First-principles data

PET-OMat-S (machine-learned potential) run on Hf₂CN (P4/mmm) finished: V/N = 12 A^3/atom
DFT-PBEsol run on Hg₂Zn₂SSe₃ (Pm) finished: V/N = 25 A^3/atom
DFT (LDA) run on SnPN₃ (Amm2) finished: V/N = 14 A^3/atom
Vashishta (force field) run on silicon carbide (P3m1) finished: V/N = 10 A^3/atom; vs measured: SiC (24-layer polytype, R3m): volume 10.37 Å³/atom (diffraction)
PET-OMat-S (machine-learned potential) run on Al4HfZrC5 (R3m), -1.2% biaxial strain in the (0001) plane finished: V/N = 12 A^3/atom
DFT-PBE run on Al8C3Si3 (Cm), +1% biaxial strain in the (001) plane finished: V/N = 16 A^3/atom
DFT-PBEsol run on antiperovskite Ca₃SnO finished: V/N = 22 A^3/atom; vs measured: volume 22.59 Å³/atom (diffraction)
DFT-r2SCAN run on Ag₅CuSn₂ (Pm) finished: V/N = 18 A^3/atom
PET-OMAD-S (machine-learned potential) run on In₂PAs (P-4m2), at a pressure of 0.5 GPa finished: V/N = 27 A^3/atom
SevenNet-l3i5 (machine-learned potential) run on Sc₁₂MnCoTe₄ (P-62m), at a pressure of 4 GPa finished: V/N = 21 A^3/atom
DFT-PBEsol run on WMo2N3 (Cmc21), -0.75% biaxial strain in the (001) plane finished: V/N = 10 A^3/atom
DFT-PBEsol run on InAl₂N₃ (Cc) finished: V/N = 12 A^3/atom
DFT-PBE run on ZnAl₂ (I4/mcm) finished: V/N = 17 A^3/atom
DFT-r2SCAN run on Zr₂CSn MAX phase (P6₃/mmc), [11-20] axis strained uniaxially by +1.6% finished: V/N = 18 A^3/atom
PET-OMAD-S (machine-learned potential) run on In₄N₃As (Amm2), (010) biaxial strain, ε = +2% finished: V/N = 19 A^3/atom
SevenNet-l3i5 (machine-learned potential) run on PtNi2Sn (Fm-3m) finished: V/N = 14 A^3/atom